Computed values

Formula; Symmetry; System; Method; Volume per atom [A^3/atom]; experiment
Li4V3Mn3O12; #22; -; PBE+U; 10.3; -
Pt2Pd3Ge2Si3; #156; at 10 GPa; r2SCAN; 15.7; -
ScNbH2; #47; +1.2% biaxial strain in the (100) plane; PET-MAD-S 1.6 (machine-learned potential); 11.8; -
BiAsSe2Te; #160; -; PET-MAD-S 1.6+D3(BJ) (machine-learned potential); 27.5; -
ordered Hf0.5Zr0.5N; #99; -; PBEsol; 11.6; -
NbTi5C2N2; #5; -2% biaxial strain in the (001) plane; PBEsol; 11.2; -
MgGaAlO4; #74; +3% biaxial strain in the (001) plane; PBEsol; 10.2; -
MoSTe; #160; -; optB88-vdW; 22.2; -
InTe; P-6m2; -; PET-OMat-S+D3(BJ) (machine-learned potential); 35.2; InTe (Fm-3m): volume = 29.22 Å³/atom (diffraction)
X1-lutetium orthosilicate; -; -; PBE; 12.4; volume = 12.04 Å³/atom (diffraction)
TiCoAl2; #139; -; SevenNet-0 (machine-learned potential); 14.0; -
GaAl2As3; #156; -; PBE; 23.6; -
Ga4AlP4As; Imm2; -0.8% biaxial strain in the (001) plane; PET-OMat-S (machine-learned potential); 21.2; -
Ge3SiO8; P2; -; rigid-ion Morse (force field); 9.1; -
HfZr3O8; Amm2; -2% biaxial strain in the (001) plane; PBEsol; 10.7; -
silicon dioxide (SiO2); #122; -; PET-OMat-S+D3(BJ) (machine-learned potential); 14.7; SiO2 (P3221): volume = 12.55 Å³/atom (diffraction)